Simulation summary

Cs2AgMnCl6 (I4/mmm) by HSE06 -> E_form -1.5 eV/atom
Cd5Te4Se (R3m, No. 160) by r²SCAN+rVV10 -> E_form -0.5 eV/atom
Nb4VS8 (P63/mmc) by r²SCAN+rVV10 -> E_form -1.4 eV/atom
CaMn3Al9 (C2/m, No. 12) by r2SCAN -> E_form -0.3 eV/atom
2H-tin disulfide by r²SCAN+rVV10 -> E_form -0.5 eV/atom; vs experimental value: formation enthalpy = -40 kcal/mol (298 K)
Mg2Ge2AsP3 (C2, No. 5) by r2SCAN -> E_form -0.4 eV/atom
In3AsP2 (Cc, No. 9) by r²SCAN+rVV10 -> E_form -0.4 eV/atom
YU2O6 (Immm, No. 71) by r2SCAN -> E_form -3.8 eV/atom
RaI2 (Fm-3m) by r2SCAN -> E_form -2.1 eV/atom
Bi2(SeO3)2(SeO4) (C2/c) by r²SCAN+rVV10 -> E_form -1.1 eV/atom
Na4Mn2O5 (Fddd, No. 70) by r2SCAN -> E_form -1.9 eV/atom
CuMg2InSe4 (Cm, No. 8) by r²SCAN+rVV10 -> E_form -1.0 eV/atom
LiLa4CuO8 (Cmmm) by r2SCAN -> E_form -3.0 eV/atom
Sr2Si5N8 (Pmn21, No. 31) by r2SCAN -> E_form -1.4 eV/atom
AlRu2O6 (P321, No. 150) by r2SCAN -> E_form -1.7 eV/atom
LiSbS (P4/nmm) by r2SCAN -> E_form -0.8 eV/atom
cobalt tellurite (CoTeO3) (Pbca, No. 61) by r2SCAN -> E_form -1.1 eV/atom
Fe5Ge (P4/mmm, No. 123) by r2SCAN -> E_form 0.0 eV/atom
proustite silver thioarsenite by r2SCAN -> E_form -0.2 eV/atom; vs experimental value: formation enthalpy = -111 kJ/mol (by high-temperature calorimetry)
TaW3 (Fm-3m, No. 225) by r2SCAN -> E_form -0.1 eV/atom
Cu2MgIn2S5 (C2221, No. 20) by r2SCAN -> E_form -0.8 eV/atom
Zr4Fe4Ge7 (I4/mmm) by r2SCAN -> E_form -0.5 eV/atom
Tb5GeSi2 (Cmcm, No. 63) by r2SCAN -> E_form -0.8 eV/atom
Ca2PI (R-3m, No. 166) by HSE06 -> E_form -1.5 eV/atom
Li4V3OF11 (P1, No. 1) by r²SCAN+U -> E_form -3.1 eV/atom
NaGeTaO5 (C2/c, No. 15) by r2SCAN -> E_form -2.5 eV/atom
Ru3PdGa4 (Pmmm, No. 47) by r2SCAN -> E_form -0.4 eV/atom
HfMnGe (Pnma) by r2SCAN -> E_form -0.6 eV/atom
CaIn2F4 (I4/mmm, No. 139) by rev-vdW-DF2 -> E_form -2.8 eV/atom
B1 scandium antimonide by rev-vdW-DF2 -> E_form -1.0 eV/atom; vs experimental value: formation enthalpy = -224 kJ/mol (298 K, direct synthesis calorimetry)
Cd3Zn2TeSe4 (Imm2, No. 44) by HSE06+D3 -> E_form -0.7 eV/atom
magnesium orthogermanate (Mg2GeO4) (P-3m1, No. 164) by r2SCAN -> E_form -2.5 eV/atom